compound	symmetry	case	expt.	functional	remark	result
Ti3ZnAl2	Cmmm, No. 65	-	-	HSE12s	without LO-TO splitting	highest zone-center phonon 320 cm-1
ordered In0.25Al0.75Sb	Cm, No. 8	-	-	hybrid DFT (HSE06)	-	formation energy -0.3 eV/atom
Al4PAs2Sb	I-4, No. 82	-	-	hybrid DFT (HSE06)	-	calculated band gap 1.7 eV
ordered Cs1.5Rb0.5Te	P-4m2, No. 115	ε_biax = -0.75% in the (001) plane	-	DFT-LDA	-	energy relative to the unstrained cell 0.380 meV/atom; mean in-plane stress, positive in tension -0.149 GPa
ZrRuIrSi2	I-4m2	-	-	DFT (r2SCAN)	-	resistivity at 300 K 24 μΩ cm
half-Heusler HfPtGe	F-43m, No. 216	ε_biax = +0.8% in the (111) plane	-	PET-OMAD-S (machine-learned potential)	-	volume 19 Å³/atom
hafnon (HfSiO4)	-	-1% uniaxial deformation along [110]	-	DFT (r2SCAN)	-	energy relative to the unstrained cell 0.576 meV/atom; uniaxial stress, positive in tension -1.705 GPa
Ti4As5	I4/m, No. 87	-	-	DFT (PBEsol)	-	density of states within about 0.2 eV of the Fermi level 0.445 states/eV per atom; shear modulus (Hill average) 54.47 GPa; Young's modulus (Hill average) 138.1 GPa; elastic constant C11 195.3 GPa; elastic constant C12 57.95 GPa; elastic constant C13 33.22 GPa
SrMgInZn	R3m, No. 160	-	-	DFT (PBEsol)	-	elastic constant C13 23.39 GPa; elastic constant C33 43.05 GPa; elastic constant C44 21.16 GPa; Drude plasma energy (mean over directions) 4.248 eV; Drude plasma energy (in the basal plane) 4.580 eV; Drude plasma energy (along c) 3.491 eV
Heusler ZrNi2Al	-	-	-	DFT (r2SCAN)	-	volume 14 Å³/atom
TaW2MoP4	P3m1, No. 156	-	-	hybrid DFT (HSE06)	-	density of states within about 0.2 eV of the Fermi level 0.308 states/eV per atom
CaZn3Se3Te	R3m, No. 160	-	-	r2SCAN+D3(BJ)-ATM	doubtful: it includes the strain energy of another functional's geometry	formation energy -1.0 eV/atom
Al8Si	I4/mmm, No. 139	-	-	DFT (PBEsol)	-	density of states within about 0.2 eV of the Fermi level 0.404 states/eV per atom
Co2GaGe	Fm-3m, No. 225	ε_biax = +1.5% in the (001) plane	-	DFT (PBEsol)	without LO-TO splitting	highest zone-center phonon 218 cm-1
Mg3Y2La	P4/mmm, No. 123	-	-	hybrid DFT (HSE06)	-	bulk modulus 39 GPa
NaAgMgSiTe4	I-4, No. 82	-	-	DFT (PBEsol)	-	volume 32 Å³/atom
Al4N2PAs	P3m1, No. 156	-	-	DFT (PBEsol)	-	volume 15 Å³/atom
HfRhNiCu	Pmmm, No. 47	ε_biax = -1.6% in the (001) plane	-	WC	-	volume 13 Å³/atom
Na6OS2	P-3m1, No. 164	-	-	r2SCAN+D4	-	lowest optical phonon at the zone centre (negative if imaginary) -82.83 cm⁻¹; mean electronic relative permittivity 3.483; long-wavelength refractive index (mean over directions) 1.866; birefringence (extraordinary less ordinary index) 0.016
MgTe	Fm-3m	at 2 GPa	-	DFT (r2SCAN)	-	mean lattice thermal conductivity at 300 K 7.314 W/(m K); mean lattice thermal conductivity at 300 K with a single isotope of each element 7.490 W/(m K)
NaAg3HfS4	P-43m, No. 215	-	-	DFT (PBEsol)	-	lowest optical phonon at the zone centre (negative if imaginary) 42.36 cm⁻¹; mean electronic relative permittivity 5.263; long-wavelength refractive index (mean over directions) 2.294; birefringence (extraordinary less ordinary index) 0.000
ordered In0.5Ga0.5N	P3m1, No. 156	at 3 GPa	-	vdW-DF-C09	-	volume 13 Å³/atom
Rb4Na2PAs	P-6m2	-	-	hybrid DFT (HSE06)	-	formation energy -0.3 eV/atom
Ca3As2	P-3m1, No. 164	-	-	DFT (PBEsol)	-	lowest optical phonon at the zone centre (negative if imaginary) 105.3 cm⁻¹
Mg2BiAsP2	P1, No. 1	-	-	hybrid DFT (HSE06)	-	calculated band gap 1.3 eV
CuAgHgSnSe2Te2	C2, No. 5	ε_biax = +0.8% in the (010) plane	-	hybrid DFT (HSE06)	-	volume 29 Å³/atom
HgAg2SiTe4	I-42m	-	-	PET-OMat-S+D3(BJ) (machine-learned potential)	without LO-TO splitting	highest zone-center phonon 343 cm-1
NaTaN2	R-3m, No. 166	at 5 GPa	-	DFT (PBEsol)	-	volume 11 Å³/atom
YInO3	Pnma	-	YInO3 (P63cm): band gap = 3.8 eV (powder, diffuse reflectance edge)	HISS	-	calculated band gap 5.2 eV
Ag2PtF6	R-3, No. 148	-	-	hybrid DFT (HSE06)	doubtful: it relaxed to a cell whose proportions differ from the given one's by over 8%	calculated band gap 4.4 eV
HfPSe	Immm, No. 71	-	-	HISS	-	calculated band gap 0.0 eV
ordered SrSe0.25Te0.75	Cmmm, No. 65	-	-	hybrid DFT (HSE06)	-	lattice constant a 9.330 Å; lattice constant b 13.19 Å; lattice constant c 4.659 Å; density 4.707 g/cm³; mean distance to the nearest neighbour 3.262 Å; mean distance from Te to its 6 nearest neighbours 3.319 Å